DFT-PBEsol run on zinc-blende GaAs finished: calculated bandgap energy = 0.19 eV; vs observed: band gap 1.43 eV (bulk)
DFT-PBE run on Ni2NbHf in P4/mmm finished: density of states at the Fermi energy = 1.045 states/eV per atom
DFT-PBE run on W2MoO9 in Cmmm, +2% biaxial strain in the (010) plane, other dimensions held finished: mean biaxial stress (tension positive) = 8.731 GPa
DFT-PBEsol run on AlYLa2O6 in P4/mmm finished: heat of formation = -3.19 eV per atom
DFT-PBEsol run on HfO2 in P42/nmc, -1% biaxial strain in the (001) plane finished: atomic volume = 10.6 Å^3/atom; vs observed: unstrained HfO2 (P21/c): volume 11.53 Å³/atom (diffraction)
DFT-PBEsol run on Pb3SnSe2Te2 in C2/m finished: atomic volume = 30.2 Å^3/atom
DFT-PBEsol run on Ag3BO3 in R32 finished: atomic volume = 12.8 Å^3/atom; vs observed: volume 13.59 Å³/atom (diffraction)
Buckingham (force field) run on rutile (TiO2), +1.5% biaxial strain in the (001) plane finished: softest optical mode frequency at q = 0 (negative if unstable) = 165.8 cm^-1
PBE+D3(BJ) run on WTa3S8 in Imm2, -2.4% biaxial strain in the (010) plane finished: atomic volume = 17.4 Å^3/atom
GW (G0W0 from PBE) run on AlInO3 in R3c finished: calculated smallest direct gap = 3.828 eV
DFT-r2SCAN run on TiW2Si3 in Cm finished: density of states N(E) averaged over approximately EF ± 0.2 eV = 0.337 states/eV per atom
DFT-PBEsol run on ordered Ga0.75Al0.25As in Pm finished: directional harmonic mean hole mass ⟨1/mh*⟩⁻¹ = 0.123 mₑ
PET-OMat-S (machine-learned potential) run on Bi2ZnO6 in P42/mnm, +1% biaxial strain in the (001) plane finished: atomic volume = 13.7 Å^3/atom
DFT-PBEsol run on In5N2P2As in I-4m2 finished: softest optical mode frequency at q = 0 (negative if unstable) = 37.86 cm^-1
SevenNet-l3i5 (machine-learned potential) run on GaAl2As3 in I-4m2, +2% biaxial strain in the (110) plane finished: total energy per atom referenced to zero strain = 5.097 meV atom⁻¹, mean biaxial stress (tension positive) = 1.718 GPa
RPBE run on post-perovskite IrCaO3, +1% biaxial strain in the (001) plane, other dimensions held finished: net spin moment = 0.11 μ_B/atom; vs observed: unstrained IrCaO3 (Cmcm): saturation moment per atom 0.008 μB (polycrystal, 5 K, SQUID magnetometry)